First-principles data

rhombohedral InO3Sc (R3c, No. 161)
functional: PBEsol
volume per atom: 12 Å^3/atom

rhombohedral KLiNbSe6Ta (R3, No. 146)
functional: PBEsol
volume per atom: 24 Å^3/atom

tetragonal AgIn2 (I4/mmm, No. 139)
functional: LDA
volume per atom: 21 Å^3/atom
experiment: AgIn2 (I4/mcm): volume = 22.17 Å³/atom (diffraction)

TaNbSe8 (P422), +2.4% biaxial strain in the (001) plane
functional: PBEsol
volume per atom: 23 Å^3/atom

HfTi3Si4 (Pmmm), at 2.5 GPa
functional: PET-OMat-S (machine-learned potential)
volume per atom: 15 Å^3/atom

TiVCl6 (P-31m), -1.6% uniaxial strain along [0001]
functional: PBE+D3(BJ)
volume per atom: 23 Å^3/atom

trigonal SSeW (P3m1, No. 156), uniaxially strained by -1.5% along [11-20]
functional: GFN1-xTB (tight binding)
volume per atom: 18 Å^3/atom

cubic CNb (F-43m, No. 216), uniaxially strained by +1.5% along [111]
functional: r²SCAN
volume per atom: 14 Å^3/atom
experiment: unstrained CNb (Fm-3m): volume = 11.16 Å³/atom (diffraction)

HfZrCN (P2/m), -1% uniaxial strain along [001]
functional: rev-vdW-DF2
volume per atom: 12 Å^3/atom

orthorhombic CoCu3 (Cmmm, No. 65)
functional: MEAM (force field)
volume per atom: 12 Å^3/atom

tetragonal C4Fe4Lu (P42/n, No. 86)
functional: PBE
volume per atom: 10 Å^3/atom

orthorhombic BiO4Sb (Cmmm, No. 65)
functional: r²SCAN
volume per atom: 14 Å^3/atom
experiment: BiO4Sb (C2/c): volume = 12.86 Å³/atom (293 K, diffraction)